DFT results

formula & symmetry & case & lab value & method & remark & result \\
\hline
Zr$_{3}$Hf$_{4}$N$_{7}$ & #166 & - & - & r2SCAN & - & formation energy -2.0 eV per atom \\
AgLaSb$_{2}$ & #129 & ε$_{biax}$ = +2.4% in the (100) plane & unstrained AgLaSb2 (P4/nmm): band gap = 0 eV (a metal, no gap) & r2SCAN & - & calculated band gap 0.0 eV \\
3C-silicon carbide & #216 & ε$_{biax}$ = +1.5% in the (110) plane & unstrained SiC (F-43m): volume = 10.35 Å³/atom (diffraction) & GFN1-xTB (tight binding) & - & volume 12 Å³ per atom \\
CrZr$_{2}$HfN$_{4}$ & #12 & fixed HfZr$_{2}$TiN$_{4}$ cell & - & PBEsol & - & density of states within about 0.2 eV of the Fermi level 0.369 states/eV per atom; spin polarisation near the Fermi level -28.38 %; largest spin moment on one atom 1.464 μB \\
ordered NiAs$_{0.5}$Sb$_{0.5}$ & #187 & 6 GPa & - & PBEsol+SOC & - & volume 15 Å³ per atom \\
WMoP2Br2 & P-6m2 & - & - & PBE+D3(BJ) & - & density of states within about 0.2 eV of the Fermi level 0.798 states/eV per atom \\
PtPdTi$_{2}$Si$_{4}$ & #6 & - & - & MACE-MPA-0 (machine-learned potential) & doubtful: it relaxed to a cell whose proportions differ from the given one's by over 8% & formation energy -0.5 eV per atom \\
orthorhombic barium titanium oxide & - & 3 GPa & BaTiO3 (Amm2): a = 3.984, b = 5.674, c = 5.692 Å (diffraction, on the paper's own axes); BaTiO3 (P4mm) at ambient pressure: density = 6.017 g/cm³ & PBE & - & lattice constant a 3.978 Å; lattice constant b 5.733 Å; lattice constant c 5.764 Å; density 5.891 g/cm³; mean distance to the nearest neighbour 2.074 Å; shortest distance from O to its first shell of neighbours 1.863 Å \\
MgSeO$_{4}$ (magnesium selenate) & #63 & ε$_{biax}$ = +1.5% in the (001) plane & - & PBE & - & lattice constant a 5.582 Å; lattice constant b 8.467 Å; lattice constant c 6.607 Å; density 3.558 g/cm³; mean distance to the nearest neighbour 1.734 Å; shortest distance from Mg to its first shell of neighbours 2.053 Å \\
GaSb (gallium antimonide) & - & nanosheet & - & PBE+D3 & doubtful & work function 5.0 eV \\
BiGaPd$_{3}$S$_{2}$ & #166 & - & - & SevenNet-l3i5 (machine-learned potential) & - & formation energy -0.3 eV per atom \\
monoclinic HfO2 & P21/c & - & volume = 11.53 Å³/atom (diffraction) & LDA & - & volume 11 Å³ per atom \\